First-principles data

CaLa₅S₈ in I4̄ | DFT-HSE06 | electronic DOS in a window of about ±0.4 eV centered on the Fermi energy: 0.384 states/eV per atom
HfZrN₂O in I4mm, neutral Zr vacancy defect (VZr), 25-atom supercell, elemental reference states | DFT-HSE06 (remark: doubtful: it includes the strain energy of another functional's geometry) | E_f: 15.09 eV
Ta₃Ge₂ in P4/mbm | v2-sregTM | electronic DOS in a window of about ±0.4 eV centered on the Fermi energy: 0.498 states/eV per atom
Ba₂ZnAgPb₂ in C2/m | GAM | electronic DOS in a window of about ±0.4 eV centered on the Fermi energy: 0.711 states/eV per atom
Co6Ni3Cu in Amm2, neutral Ni vacancy (next to 8 Co, 2 Cu and 2 Ni), 30-atom cell | DFT-PBEsol | electronic DOS in a window of about ±0.4 eV centered on the Fermi energy: 1.040 states/eV per atom | spin polarization near the Fermi level: -67.07 % | total spin magnetic moment of the cell: 35.19 μB | highest spin moment of any atom: 1.745 μB
MnGa₄ in R3̄m, Ga-site Si (SiGa), on 1 of 24 sublattice sites | DFT-PBEsol | lattice parameter a: 7.814 Å | lattice parameter c: 4.739 Å | avg. dopant–NN distance (2 neighbors): 2.300 Å | relative change in volume per atom: -0.505 %
Cu2TiTe3 in P21/m, sheet, 1 layer | r2SCAN+D3(BJ) (remark: doubtful: the gap is so narrow that the bands may be crossed or inverted) | theoretical lowest direct bandgap: 0.020 eV
In₂Ga₂P₃As in P3m1, (112̄0) surface, 10.1 Å thick layer | DFT-PBEsol | theoretical band gap Eg: 1.24 eV
TiRhP in P6̄2m, (101̄0) surface, 16.2 Å thick layer | vdW-DF-cx | electron work function: 3.50 eV
W₂Pt₄Ni₃ in C2/m, (100) surface, 8.1 Å thick layer | DFT-HSE06 | electron work function: 4.23 eV
Sr₂HfS₄ in Pbam, (100) surface, 10.9 Å thick layer | DFT-HSE06 | theoretical lowest direct bandgap: 2.349 eV
Ti₄VC₂N₃ in R3m | DFT-HSE06 | electronic DOS in a window of about ±0.4 eV centered on the Fermi energy: 0.307 states/eV per atom
TiNi₇ in P6̄m2, neutral Ni vacancy defect (VNi) (site 2 of 3), 24-atom supercell, Ni-rich conditions | DFT-PBEsol | E_f: 1.57 eV
Mg₂B in C2/m, B-site C (CB), on 1 of 18 sublattice sites | DFT (LDA) (remark: doubtful: it includes the strain energy of another functional's geometry) | substitution energy E_sub: 0.84 eV
LaPdGeN in P4/nmm, N-site O (ON), on 1 of 8 sublattice sites | DFT-PBEsol | substitution energy E_sub: -2.32 eV
Ca₃Ir₂Ge₄ in C2/m, Ir-site Fe (FeIr), on 1 of 8 sublattice sites | DFT-HSE06 | electronic DOS in a window of about ±0.4 eV centered on the Fermi energy: 0.328 states/eV per atom | spin polarization near the Fermi level: 1.10 %
Ru₂PtAl₃ in P4/mmm | PET-OMat-S (machine-learned potential) (remark: without LO-TO splitting) | highest phonon wavenumber at q = 0 (without LO–TO splitting): 352 cm^-1
HfNb₅C₄ in C2/m | mBEEF (remark: doubtful: it includes the strain energy of another functional's geometry) | heat of formation: -0.62 eV/atom
Yb₄H₄BrCl₃ in I4mm | DFT-r2SCAN | Hill shear modulus: 20.71 GPa | Young's modulus (Voigt–Reuss–Hill average): 50.23 GPa | ΔH_mix relative to YbHCl (P4/nmm) and YbHBr (P4/nmm): 7.589 meV per atom | Poisson's ratio (Hill): 0.213 | longitudinal sound velocity vl (polycrystalline): 2.830 km s⁻¹ | shear sound speed (polycrystalline): 1.709 km s⁻¹
KTaS₅ in P2₁/c, neutral native S interstitial (Sᵢ), 56-atom supercell, elemental reference states | DFT-HSE06 (remark: doubtful: it includes the strain energy of another functional's geometry) | E_f: 0.75 eV
Hf4TiVN4 in Cm | SCAN | electronic DOS in a window of about ±0.4 eV centered on the Fermi energy: 0.430 states/eV per atom
Hf₄Zr₃CN₆ in Cm, N-site O (ON) (site 6 of 6), on 1 of 18 sublattice sites | DFT-PBEsol | substitution energy E_sub: -1.23 eV
YCoF₅ in C2/c, F-site O (OF) (2-fold site), on 1 of 20 sublattice sites | DFT-HSE06 | theoretical HOMO-LUMO gap: 3.119 eV | total spin magnetic moment of the cell: 13 μB | highest spin moment of any atom: 2.943 μB
BaPt₄As₆ in C2/c | DFT-HSE06 | theoretical largest energy gap near the Fermi level: 0.568 eV | theoretical HOMO-LUMO gap: 0.568 eV
LMP in Cmcm | BEEF-vdW (remark: not the ground state) | highest spin moment of any atom: 4.544 μB; vs experimental value: LiMnPO4 (olivine, Pnma): ordered moment 4.29 μB (for Mn)
Fe₂Ge, (110)-oriented film, thickness ≈ 11 Å, Mn substituted for the outermost Fe | BEEF-vdW | electronic DOS in a window of about ±0.2 eV centered on the Fermi energy: 0.867 states/eV per atom | spin polarization near the Fermi level: -4.72 % | highest spin moment of any atom: 2.237 μB
Ba₂AuCu₃As₄ in C222, As-site Sn (SnAs) (site 1 of 3), on 1 of 12 sublattice sites | rev-vdW-DF2 (remark: doubtful: it includes the strain energy of another functional's geometry) | substitution energy E_sub: 0.48 eV
BaHfWN4 in P21/m | PET-OMAD-S (machine-learned potential) | heat of formation: -1.05 eV/atom
MgCoF₅ in C2/c, neutral Co vacancy defect (VCo), calculated in a cell of 28 atoms | r2SCAN+rVV10 (remark: not the ground state) | total spin magnetic moment of the cell: 15 μB | highest spin moment of any atom: 3.380 μB
GdFeO3-type YTiO₃, O-site Ge (GeO) (4-fold site), on 1 of 24 sublattice sites | DFT-r2SCAN | total spin magnetic moment of the cell: 6 μB | highest spin moment of any atom: 0.636 μB
Sr₃Sc₄O₉ in R3, Sc-site Pb (PbSc) (site 2 of 4), on 1 of 8 sublattice sites | DFT-PBEsol (remark: doubtful) | total spin magnetic moment of the cell: 0.124 μB | highest spin moment of any atom: 0.021 μB
Pt in Fm-3m | DFT-HSE06 | electronic DOS in a window of about ±0.2 eV centered on the Fermi energy: 1.425 states/eV per atom | average vF: 5.041 10⁵ m/s